Calculated properties

rev-vdW-DF2 run on Al3As4In3P2 (C222, No. 21), neutral antisite As on the Al sublattice (next to 4 As), calculated in a cell of 24 atoms finished: calculated gap between filled and empty levels = 0.058 eV
DSH run on antifluorite GeMg2 (Fm-3m, No. 225), Mg-site Ti, 1-in-32 replacement (remark: doubtful) finished: calculated gap between filled and empty levels = 0.185 eV
HSE06 run on AsIn4Sb3 (I-42m, No. 121), neutral antisite As on the Sb sublattice (site 1 of 2), calculated in a cell of 32 atoms finished: calculated gap between filled and empty levels = 0.087 eV
LDA run on As2Ga3N (C2221, No. 20), Ga-site In (next to 2 N), 1-in-12 replacement finished: calculated gap between filled and empty levels = 0.000 eV
rev-vdW-DF2 run on CuGaHg2Te4 (I-42m, No. 121), Cu-site Pb, 1-in-4 replacement finished: calculated gap between filled and empty levels = 0.000 eV
PBEsol run on Cd3Pb4SeTe6 (P-1, No. 2), neutral antisite Te on the Pb sublattice (next to 1 Se and 5 Te), calculated in a cell of 28 atoms finished: calculated gap between filled and empty levels = 0.000 eV
PBEsol run on AgCuIn2Se2Te2 (C2, No. 5) finished: calculated gap between filled and empty levels = 0.000 eV
DSH run on WO3 (P-421m), Ge substituting for W, 1 in 8 finished: calculated gap between filled and empty levels = 1.099 eV, net spin moment of the cell = 2 μB, largest spin moment on one atom = 1.369 μB
AM05 run on AlAs4Ga6P3 (Cm, No. 8), Ga-site Cd (site 3 of 6), 1-in-18 replacement finished: calculated gap between filled and empty levels = 0.000 eV
HSE06 run on stannite-type Cu2Se4SnZn, Cu-site Rh, with 25% rhodium (remark: doubtful: the moment doesn't fit the electron count, so bands are partly filled on this k-mesh) finished: calculated gap between filled and empty levels = 0.000 eV, net spin moment of the cell = 2.249 μB, largest spin moment on one atom = 1.446 μB
LDA run on ilmenite-type GeO3Zn, Ge-site Au, 1-in-8 replacement finished: calculated gap between filled and empty levels = 0.466 eV
HSE06 run on CoPbO6At (P312) finished: calculated gap between filled and empty levels = 1.232 eV
DSH run on ThNAt (P4/nmm), neutral H interstitial, 24-atom cell finished: calculated gap between filled and empty levels = 2.040 eV, net spin moment of the cell = 1 μB, largest spin moment on one atom = 0.284 μB
HSE06 run on As2GaIn3Sb2 (Pmm2, No. 25) finished: calculated gap between filled and empty levels = 0.064 eV
HISS run on O4SiZn2-V (Imma, No. 74), Si-site Mn, 1-in-4 replacement finished: calculated gap between filled and empty levels = 3.070 eV, net spin moment of the cell = 3 μB, largest spin moment on one atom = 2.556 μB
PBE0-1/3 run on orthorhombic LaMnO3 finished: calculated gap between filled and empty levels = 1.322 eV, largest spin moment on one atom = 3.619 μB; vs measured: ordered moment 3.87 μB (orthorhombic perovskite, powder, for Mn, earlier experiment)
WC run on gamma-O2Te (P212121, No. 19), O-site As (next to 1 Te), 1-in-16 replacement finished: calculated gap between filled and empty levels = 0.460 eV
r²SCAN run on CdHg2Te3 (Cc, No. 9) finished: calculated gap between filled and empty levels = 0.039 eV
DD-r2SCANH run on AgBa2O6Sb (I4/m, No. 87), neutral Sb vacancy defect, calculated in a cell of 50 atoms finished: calculated gap between filled and empty levels = 0.849 eV, net spin moment of the cell = 3 μB, largest spin moment on one atom = 0.700 μB
DD-r2SCANH run on Cd2S3Se3Zn4 (Pm, No. 6), Se-site Sb (site 2 of 3), 1-in-6 replacement finished: calculated gap between filled and empty levels = 0.000 eV
DD-r2SCANH run on NaSe (P63/mmc, No. 194), Se-site Cl, 1-in-16 replacement finished: calculated gap between filled and empty levels = 1.263 eV, net spin moment of the cell = 1 μB, largest spin moment on one atom = 0.619 μB
PBEsol run on NbS8Sn3, Nb-site Ta in a sheet, 1-in-4 replacement (remark: doubtful) finished: calculated gap between filled and empty levels = 0.000 eV
PBE0 run on Ba2CuLiP2 (P-6m2, No. 187), Li-site Zn, 1-in-4 replacement (remark: doubtful: a missing or small moment may come from starting with too little spin, or none) finished: calculated gap between filled and empty levels = 0.000 eV, net spin moment of the cell = 0.000 μB, largest spin moment on one atom = 0.000 μB
HSE06 run on C2GeSi2Sn (P1, No. 1), neutral antisite Sn on the Ge sublattice, calculated in a cell of 24 atoms finished: calculated gap between filled and empty levels = 0.082 eV
HISS run on ZrTiI4, sheet (remark: doubtful) finished: calculated gap between filled and empty levels = 0.517 eV
PBEsol run on Al3As2GaP2 (P-4m2, No. 115), neutral antisite Al on the As sublattice, calculated in a cell of 32 atoms (remark: doubtful: the moment doesn't fit the electron count, so bands are partly filled on this k-mesh) finished: calculated gap between filled and empty levels = 0.000 eV
LDA run on Al4As4In3Sb3 (Cm, No. 8) finished: calculated gap between filled and empty levels = 0.000 eV
optB86b-vdW run on WMo3S2Te6 (Imm2), neutral W interstitial, 24-atom cell finished: calculated gap between filled and empty levels = 0.000 eV
PBEsol run on CdPb5S3Se3 (Pmm2, No. 25), neutral Li interstitial, calculated in a cell of 24 atoms finished: calculated gap between filled and empty levels = 0.000 eV
LDA run on Cd4HgS3Te2 (Cm, No. 8) finished: calculated gap between filled and empty levels = 0.000 eV
r²SCAN run on Al3As5Ga3P (P1, No. 1), neutral antisite P on the Al sublattice (site 2 of 3), calculated in a cell of 24 atoms finished: calculated gap between filled and empty levels = 0.000 eV
DD-RSH-CAM run on Bi2O10Se3 (C2/c, No. 15), Se-site As (3-fold site), 1-in-6 replacement finished: calculated gap between filled and empty levels = 3.640 eV, net spin moment of the cell = 1 μB, largest spin moment on one atom = 0.171 μB